Computed values

HSE06, intrinsic part, bands filled at 300 K predicts that L12 ZrIr3 [Pm-3m] has a spin Hall conductivity in HSE06 of -159 ħ/e S/cm and a spin Hall conductivity in HSE06 with the spin along its own flow of 0 ħ/e S/cm.

Boltzmann equation in PBEsol predicts that Rb8AuIn11 [#167] (temperature: 300) has a mean width of the phonons, as a share of their frequency, at 300 K by the Boltzmann equation in PBEsol of 9.58 %.

r²SCAN predicts that the (1 1 1) surface plane of Mg5Cd2Ga [#140] (remark: perhaps lowered by a distortion) has a surface energy of 0.67 J/m2.

r²SCAN predicts that hexagonal Li2O2 [P63/mmc] (remark: without LO-TO splitting) has a top optical phonon of 824 cm-1. Measurements on it find a highest zone-centre phonon of 790 cm⁻¹ (powder, Raman).

r²SCAN+rVV10 gives Ge2Te3 [#166] an energy of formation of -0.01 eV/atom.

r²SCAN, quasi-harmonic to first order gives LaNiAsO6 [#182] a thermal pressure coefficient at 300 K by r2SCAN of 2.08 MPa/K, a thermal expansion along a at 300 K by r2SCAN of 5.7 10⁻⁶/K, a thermal expansion along b at 300 K by r2SCAN of 5.7 10⁻⁶/K and a thermal expansion along c at 300 K by r2SCAN of 1.4 10⁻⁶/K.

r²SCAN predicts that the (4 2 1) surface plane of LiCo3Ni4Si14 [#12] (non-spin-polarized) has a surface energy of 1.42 J/m2.

perturbation theory (r²SCAN) gives SnS [P213] (temperature: 300, bands: hse06, carriers: holes, doping: 19) an electronic permittivity, as AMSET was given it of 10.4.